Benchmark for CsCu2I3 (Cmcm)

### Density
| source | value | notes |
|---|---|---|
| HSEsol | 5.04 g/cm³ | calculated |
| HSE06 | 4.65 g/cm³ | calculated |
| r2SCAN+rVV10 | 5.23 g/cm³ | calculated |
| r2SCAN | 4.96 g/cm³ | calculated |
| PBE | 4.58 g/cm³ | calculated |
| PBEsol | 5.138 g/cm³ | calculated |
| r2SCANh | 4.92 g/cm³ | calculated |
| lab | 5.01 g/cm³ | single crystal |

### Volume
| source | value | notes |
|---|---|---|
| PET-OMat-S (machine-learned potential) | 36.73 Å³/atom | calculated |
| LDA | 31.2 Å³/atom | calculated |
| HSEsol | 34.29 Å³/atom | calculated |
| PBE | 37.48 Å³/atom | calculated |
| RPBE | 42.89 Å³/atom | calculated |
| PBE0 | 37.9 Å³/atom | calculated |
| revPBE+D3 | 33.41 Å³/atom | calculated |
| r2SCAN | 35.73 Å³/atom | calculated |
| rVV10 | 34.94 Å³/atom | calculated |
| HSE06 | 38.08 Å³/atom | calculated |
| vdW-DF2 | 39.63 Å³/atom | calculated |
| LAK | 36.74 Å³/atom | calculated |
| PBEsol | 33.48 Å³/atom | calculated |
| MS2 | 35.1 Å³/atom | calculated |
| lab | 35.30 Å³/atom | diffraction |
| lab | 34.94 Å³/atom | diffraction |